orthorhombic C3H20N4O10 (space group Fmm2), at 2 gigapascals by vdW-DF3-opt2 => calculated band gap 4.94 eV
hexagonal As3LaMg2Zn (space group P63/mmc) by v2-sregTM => calculated band gap 0.61 eV
trigonal BeSe2TeZn2 (space group P3m1) by HSE06 => calculated band gap 1.69 eV
Pu4SeS3 (space group Pm-3m), +2.4% biaxial strain in the (001) plane, other dimensions held by HSE06 => calculated band gap 0.00 eV
rhombohedral Ge3PbTe4 (space group R3m), at 1 gigapascals by BEEF-vdW => calculated band gap 0.69 eV
monoclinic AuF6GaNa2 (space group C2/m) by r2SCAN => calculated band gap 3.29 eV
rhombohedral CdMgMn2Te4 (space group R3m) by HSE12s (remark: not the ground state) => calculated band gap 1.98 eV
tetragonal N2SrZr (space group I-42d), at 3 gigapascals by r2SCAN-L => calculated band gap 2.45 eV
tetragonal CdPbSe4Zn (space group I-4), same cell size and shape as CdZnSnSe4 by PBE0 => calculated band gap 1.70 eV
monoclinic SSeW (space group Pm) by HSE06 => calculated band gap 1.41 eV; vs measured: SSeW (P3m1): optical gap = 1.9 eV (film, 1 layer, 0 K, photoluminescence)
hexagonal AsBiK6 (space group P-6m2), +1% biaxial strain parallel to (10-10) by HSE06 => calculated band gap 0.47 eV
chalcopyrite AGSe, +1.5% shear deformation between [110] and [001] by HSE06 => calculated band gap 1.42 eV; vs measured: unstrained AgGaSe2 (I-42d): band gap = 1.77 eV (optical transmission edge)